PBEsol run on MgSnS2 (P4/mmm, no. 123), constrained to the MgSnSe2 lattice finished: K0 = 37 GPa
GFN1-xTB (tight binding) run on ordered Ge0.25Sn0.75 (P-4m2, no. 115) finished: K0 = 62 GPa
MACE-MPA-0 (machine-learned potential) run on Ta4Cr2N3 (C2/m, no. 12) finished: K0 = 197 GPa
SevenNet-l3i5 (machine-learned potential) run on In3AlP2Bi2 (R3m, no. 160) finished: K0 = 40 GPa
PBE run on Mo (Im-3m) finished: K0 = 259 GPa; vs measured: bulk modulus 267 GPa
PBEsol run on Sn2NS (P4/mmm, no. 123) finished: K0 = 76 GPa
PET-OMAD-S (machine-learned potential) run on NbN (Fm-3m) finished: K0 = 352 GPa; vs measured: bulk modulus 319 GPa (on a polycrystal)
PET-OMat-S (machine-learned potential) run on Fe2Pt3Ni3 (P4mm, no. 99) finished: K0 = 138 GPa
PBE run on wurtzite AlN finished: K0 = 189 GPa; vs measured: bulk modulus 200 GPa
MACE-MPA-0 (machine-learned potential) run on rock-salt HgS (Fm-3m), on the lattice of CdS finished: K0 = 85 GPa; vs measured: unstrained HgS (α (cinnabar), P3121): bulk modulus 19.4 GPa (298 K)
r2SCAN run on MnFePd6 (Fm-3m) finished: K0 = 175 GPa
PBE run on IrMn (P4/mmm, no. 123) (remark: not the ground state) finished: K0 = 274 GPa
LDA run on cubic perovskite BaRuO3 (Pm-3m) (remark: doubtful) finished: K0 = 203 GPa
PBEsol run on MoSnSi (P3212) finished: K0 = 170 GPa
Stillinger-Weber (force field) run on Cd6Se5Te (P3m1, no. 156) finished: K0 = 51 GPa
MACE-MPA-0 (machine-learned potential) run on InGaNSb (Pmm2, no. 25) (remark: doubtful: it relaxed to a cell whose proportions differ from the given one's by over 8%) finished: K0 = 57 GPa